Calculated properties

Crystal, Symmetry, Case, Method, Volume [Å³/atom], experiment
Ga3Al2AsSb4, R3m, -1.6% uniaxial strain along [0001], HSE06 hybrid DFT, 27.7, -
AuNO2F6, P2/m, -, rVV10, 13.1, -
Ga3In2As4Sb, Imm2, -, HSE12s, 26.2, -
gamma-caesium lead triiodide, Pnma, -, CHGNet 0.3.0+D3(BJ) (machine-learned potential), 44.2, "volume 47.46 Å³/atom (295 K, diffraction)"
Mo3RhPt2, P4/mmm, -, PET-OMat-S (machine-learned potential), 15.2, -
ZrVGa, P4/nmm, -, HSE06 hybrid DFT, 17.1, -
Ti2NbPd, Fm-3m, -, optB86b-vdW, 15.9, -
Ta2Cu, Fmmm, -, DFT (PBEsol), 15.7, -
BaCaAsBr, R-3m, -, PET-OMat-S (machine-learned potential), 36.6, -
ZnHg4Se4Te, I-4m2, -, DFT-LDA, 27.8, -
Rh3Ga, Fmmm, -, MACE-MPA-0 (machine-learned potential), 14.1, -
Ga4P2AsSb, P3m1, -, GFN1-xTB (tight binding), 24.3, -
orthorhombic AgCNS, -, -2% biaxial strain in the (001) plane, DFT (PBEsol), 19.4, unstrained AgCNS (Pnnm): volume 20.16 Å³/atom (diffraction)
BaCu2O3, Cmmm, -, DFT (PBEsol), 14.6, -
RuRh2In2Ga, I4/mmm, -, DFT (PBEsol), 15.3, -
BP (boron monophosphide), R-3m, -, r2SCAN meta-GGA, 11.7, BP (F-43m): volume 11.77 Å³/atom (diffraction)
Cu2CdSiSe2Te2, C2, -, HISS, 25.1, -
Ta2NbIr, Ama2, -, PET-OMAD-S (machine-learned potential), 16.7, -
NiPd3Zn4As4, P-43m, -, DFT (PBEsol), 16.5, -
NbTi5C6, P-3m1, +1.5% uniaxial strain along [0001], r2SCAN meta-GGA, 10.4, -
ZrV2, I4/mmm, -, r2SCAN meta-GGA, 16.6, ZrV2 (Fd-3m): volume 17.23 Å³/atom (diffraction)
TaCu5, P-62m, -, r²SCAN+SOC, 12.6, -
ScTaP2, I41/amd, -, r2SCAN meta-GGA, 17.0, -
ScIn, P4/mmm, -, optPBE-vdW, 22.7, -